When C2TaTi(11-20) (R-3m, No. 166) (7.7 Å film) is calculated with DFT-PBEsol, the surface energy per unit area is 3.85 J m-2.
When the (110) surface of AlSb (F-43m) (8.7 Å film) is calculated with RPBE+D3, the ionisation energy is 4.80 eV. Measurements on it find an ionisation energy of 5.22 eV ((110) face).
When a neutral Al-on-Ag antisite in AgAl (P-6m2) (36-atom cell, Al-rich) is calculated with DFT-PBEsol (remark: doubtful: it includes the strain energy of another functional's geometry), the defect formation energy is 0.70 eV.
We ran DFT (LDA) on the (11-20) face of AgInSe2 (silver indium diselenide) (P3m1, No. 156) (4.3 Å film) and found that its ionisation energy is 5.76 eV.